Computed values

Compound	Symmetry	Case	Method	Mean atomic volume [Å3/atom]	experimental value
SrCuInS3	No. 63	-	DFT-PBEsol	20.2	-
Ta2SC	No. 194	-	DFT-r2SCAN	13.7	-
Be2Zn2TeS3	No. 8	-	MACE-MPA-0 (machine-learned potential)	19.3	-
C10H6As4Te4	No. 69	-	r²SCAN+D3(BJ)-ATM	19.6	-
RbBaP	F-43m	-	PET-OMAD-S (machine-learned potential)	38.1	-
CsAgSe	No. 63	-	DFT-r2SCAN	40.3	-
TaS2	No. 166	uniaxial strain ε = -3% along [11-20]	rev-vdW-DF2	19.2	unstrained TaS2 (Fmm2): volume 35.06 Å³/atom (diffraction)
orthorhombic Cu3Ge	-	uniaxial strain ε = -1% along [100]	DFT-r2SCAN	12.3	-